First-principles data

NiCo3 in P63/mmc, -0.8% uniaxial deformation along [1-100] | MACE-MPA-0 (machine-learned potential) | volume 10.9 Å³/atom
cubic perovskite FeSrO3 in Pm-3m, biaxially strained by +2% in the (111) plane | optB88-vdW | magnetic moment 0.70 μB/atom [lab value: unstrained FeSrO3 (Pm-3m): saturation moment per atom = 0.7 μB (in a saturating field, 4 K, pulsed-field magnetization along [111])]